{"compound": "rutile-type ZnF2", "method": "DFT (r2SCAN)", "volume [Å³/atom]": 12, "measured": "volume = 11.56 Å³/atom (diffraction)"}
{"compound": "Y3GaO6", "space_group": "Cmc21", "method": "evGW0 from r2SCAN", "minimum direct band gap (evGW0) [eV]": 6.43, "measured": "band gap = 5.49 eV (powder, UV-visible absorption)"}
{"compound": "Li2FeTi3O8", "space_group": "R3m", "method": "DFT (r2SCAN)", "volume [Å³/atom]": 10}
{"compound": "Cu5FeO8", "space_group": "F-43m", "method": "HSEsol", "enthalpy of formation [eV per atom]": -0.7}